Simulation summary

MgZr8Al2Pb3SnN4 (space group Pmn2_1); r2SCAN meta-GGA; atomic volume: 19 Å^3/atom
Cs12Br13 (space group C2/m); r2SCAN+rVV10; mass per unit volume: 4.25 g/cm³; E_hull (compound itself excluded from the hull): 23 meV per atom; crystal binding energy relative to isolated atoms: 3.10 eV/atom
CaCuN (space group P42/mmc); RPBE (remark: −1.69 eV on another face); RPBE adsorption energy of CO: -1.30 eV
Pt4Al3Ge4 (space group R-3m), H(i); r2SCAN meta-GGA (remark: in a cell of 33 atoms); binding energy (BE) of one additional H atom: -1.04 eV; relaxation volume of one H interstitial: 9.0 Å3
Ti2GaN (space group Cmcm); revTPSS; atomic volume: 13 Å^3/atom
SrLa5Al8Th2O24 (space group P-4m2); r2SCAN meta-GGA; net magnetic moment μ: 0.0 μB/atom
Mg5HfNb5O18(BO3) (space group Cc), no spin; r2SCANh; enthalpy of formation: -3.0 eV/atom
MgInBO4 (space group Pnma); HSE06 hybrid DFT; theoretical smallest direct gap: 5.14 eV; theoretical Eg (with SOC): 5.06 eV
Sr2Pt (space group Pnma), (001) surface; r2SCAN meta-GGA (remark: perhaps lowered by a distortion); surface formation energy: 0.4 J m⁻²
purple plague (AuAl2); r2SCAN meta-GGA; G: 43 GPa; tensile modulus: 114 GPa
Pd3Ge2 (space group Pnma); r2SCAN meta-GGA; mass per unit volume: 9.76 g/cm³; E_hull (compound itself excluded from the hull): 35 meV per atom; crystal binding energy relative to isolated atoms: 4.46 eV/atom; Fermi-level density of states: 0.26 per eV per atom
cubic antiperovskite Na3OI, H(i); the study of a defect in DD-RSH-CAM (with r2SCAN's lattice and size correction); DD-RSH-CAM donor ionization energy of interstitial hydrogen (level below EC): 0.57 eV; DD-RSH-CAM acceptor ionisation energy of the defect, measured from the valence band edge: 4.67 eV; deepest defect level from the nearest band edge (DD-RSH-CAM): 0.57 eV; formation energy of interstitial H⁺ with the Fermi level at the valence band maximum (DD-RSH-CAM, H2 gas reference): -3.32 eV
Li6Ag4Cd2In7AsSe4S16 (space group I-4); r2SCAN+rVV10; mass per unit volume: 4.23 g/cm³; E_hull (compound itself excluded from the hull): 53 meV per atom; crystal binding energy relative to isolated atoms: 3.45 eV/atom
Pd2AuTl (space group P4/mmm), (212) surface; r2SCAN meta-GGA; work function Φ: 4.5 eV
MgTe (space group Pnma); rev-vdW-DF2; enthalpy of formation: -0.8 eV/atom [measured: MgTe (wurtzite (B4), P63mc): formation enthalpy -208 kJ/mol (298 K)]
zeta-vanadium pentoxide (space group C2/m); r2SCAN+U; G: 38 GPa; tensile modulus: 95 GPa
delafossite copper scandium oxide (space group R-3m), N(O); r2SCAN, against HSE06's band edges; defect acceptor level above the valence band edge: 0.76 eV; distance of the deepest charge transition level from the closer band edge: 0.76 eV; acceptor-related emission peak energy: 2.37 eV; classical energy barrier to non-radiative capture at the defect: 3.04 eV
calcium oxide (space group Cmcm); r2SCAN meta-GGA; atomic volume: 15 Å^3/atom [measured: CaO (Fm-3m): volume 13.94 Å³/atom (298 K, diffraction)]
Ni5AlP (space group P4/mmm), (113) surface, no spin; DFT-LDA; work function Φ: 5.2 eV
(210) Nb10ZnAl4 surface (space group P4_2/mnm); r2SCAN meta-GGA; surface formation energy: 2.4 J m⁻²
(201) Zr2Ni2Sn surface (space group P4/mbm), spin-unpolarized; r2SCAN meta-GGA; surface formation energy: 1.6 J m⁻²
Ca3Cd2O5 (space group C2/m); HSE06 hybrid DFT; theoretical smallest direct gap: 3.98 eV
(0001) CoMn2V3O8 surface (space group R-3m); RPBE (remark: relaxed again into space group C2); Ead of O using RPBE: 0.59 eV; RPBE adsorption energy of CO: -1.80 eV; difference in adsorption energy (O minus CO) calculated with the RPBE functional: 2.38 eV
W7Tc5Zn2Si22 (space group Cmmm); r2SCAN meta-GGA; net magnetic moment μ: 0.0 μB/atom
Tc5Ge3 (space group I4/mcm); r2SCAN meta-GGA; theoretical E_gap: 0.0 eV
Be27PoS26 (space group F-43m); r2SCAN meta-GGA; atomic volume: 15 Å^3/atom
Dy3Sc2Ga3O12 (space group Ia-3d); HSE06 hybrid DFT (remark: 4f levels left out); theoretical smallest direct gap: 5.47 eV; theoretical Eg (with SOC): 5.45 eV
Sc12V8C19 (space group R3m), H(i); r2SCAN meta-GGA; binding energy (BE) of one additional H atom: 0.58 eV; relaxation volume of one H interstitial: -0.2 Å3; change in total cell magnetisation on addition of one hydrogen atom: 0.54 Bohr magnetons
(010) Sc31GaSe32S16 surface (space group C2/m); r2SCAN meta-GGA; surface formation energy: 0.5 J m⁻²
MoIr2 (space group Cmcm); r2SCAN meta-GGA; mass per unit volume: 18.33 g/cm³; E_hull (compound itself excluded from the hull): 18 meV per atom; crystal binding energy relative to isolated atoms: 6.98 eV/atom; Fermi-level density of states: 0.65 per eV per atom
Ba3Ca4H12BrCl (space group P-6); r2SCAN meta-GGA; mass per unit volume: 3.38 g/cm³; E_hull (compound itself excluded from the hull): 63 meV per atom; crystal binding energy relative to isolated atoms: 3.07 eV/atom
barium orthoplumbate (space group Cmce); HSE06 hybrid DFT; atomic volume: 18 Å^3/atom [measured: Ba2PbO4 (I4/mmm): volume 17.53 Å³/atom (diffraction)]